DFT results

| Crystal | Symmetry | System | Theory | Remark | Atomic volume [Å^3/atom] | experiment |
|---|---|---|---|---|---|---|
| HfZrTi2Si2Ge2 | Pm | -3% biaxial strain in the (100) plane | MACE-MPA-0 (machine-learned potential) | - | 16.2 | - |
| Ir4SiGe | P-6m2 | - | r²SCAN | - | 14.0 | - |
| NiAgAl2 | R3m, no. 160 | - | PET-OMat-S (machine-learned potential) | - | 15.0 | - |
| ZrTiV2N4 | P2/m, no. 10 | under biaxial strain of +2.4% in the (001) plane | LDA | doubtful | 9.6 | - |
| ScInN2 | R-3m | - | LDA | - | 11.5 | - |
| SrZrPd4Ga4 | P4mm | -4.5% biaxial strain in the (001) plane | PET-OMat-S (machine-learned potential) | - | 18.6 | - |
| TiSiC2 | P63mc | - | GGA-PBEsol | - | 11.6 | - |
| K4Cd2CS2 | P4/mmm, no. 123 | pressure: 1.5 GPa | r²SCAN | - | 25.3 | - |
| zinc blende BP | - | [111] axis strained uniaxially by +3% | r²SCAN | - | 12.0 | unstrained BP (F-43m): volume 11.77 Å³/atom (diffraction) |
| 3R-MoSe2 | - | under biaxial strain of -0.75% in the (0001) plane | GFN1-xTB (tight binding) | doubtful: it relaxed to a cell whose proportions differ from the given one's by over 8% | 19.9 | - |
| NaAuRe2O8 | I-4, no. 82 | pressure: 6 GPa | PET-OMAD-S (machine-learned potential) | - | 12.3 | - |
| CaCdF4 | R-3m | +1.5% biaxial strain in the (10-10) plane | GGA-PBE | - | 14.1 | - |
| La2MnFeO6 | R-3, no. 148 | - | GGA-PBEsol | not the ground state | 11.6 | - |
| ZnFeNiO4 | Imma, no. 74 | under biaxial strain of -0.5% in the (100) plane | CHGNet 0.3.0 (machine-learned potential) | - | 10.6 | - |
| LiPdGa2 | Fm-3m, no. 225 | - | GGA-PBEsol | - | 14.1 | volume 13.87 Å³/atom (diffraction) |
| Ca2NCl | P-3m1, no. 164 | - | PET-MAD-S 1.6+D3(BJ) (machine-learned potential) | - | 18.7 | - |
| TaNbN2 | P-6m2 | - | PET-OMAD-S (machine-learned potential) | - | 10.7 | - |
| W2MoSi6 | C222 | +3% biaxial strain in the (001) plane | GGA-PBEsol | - | 13.9 | - |
| Ba2SrTi3O9 | Cmmm, no. 65 | under biaxial strain of -1.5% in the (001) plane | rigid-ion Morse (force field) | - | 12.4 | - |
| In3Ge2 | R-3m, no. 166 | - | rVV10 | - | 25.2 | - |
| wurtzite BN | - | under biaxial strain of +1.5% in the (0001) plane | GGA-PBEsol | - | 6.1 | unstrained BN (F-43m): volume 5.91 Å³/atom (diffraction) |
| BeS | P63/mmc | - | PET-OMAD-S+D3(BJ) (machine-learned potential) | - | 11.7 | - |
| InAl2N3 | Cm | -2.4% biaxial strain in the (010) plane | GGA-PBE | - | 11.9 | - |
| CoNiSn2 | Pmm2, no. 25 | - | MACE-MPA-0 (machine-learned potential) | doubtful: it relaxed to a cell whose proportions differ from the given one's by over 8% | 16.9 | - |
| NaCuClI | R3m, no. 160 | pressure: 2 GPa | GGA-PBEsol | - | 23.8 | - |
| CeO | R3m, no. 160 | pressure: 3 GPa | GGA-PBEsol | not the ground state | 19.1 | - |
| HfTiO4 | I-4m2, no. 119 | pressure: 12 GPa | GGA-PBEsol | - | 11.8 | - |
| LiAg7O4 | R-3m | - | MACE-MPA-0 (machine-learned potential) | - | 18.0 | - |
| In2TeS | Fmmm | - | r²SCAN | - | 30.2 | - |
| GaN | P-6m2, no. 187 | - | AM05 | - | 9.9 | GaN (P63mc): volume 11.52 Å³/atom (diffraction) |
| AgNiO4 | Amm2, no. 38 | - | GGA-PBE | - | 10.7 | - |
| NbP | P-6m2, no. 187 | - | CHGNet 0.3.0 (machine-learned potential) | - | 16.2 | - |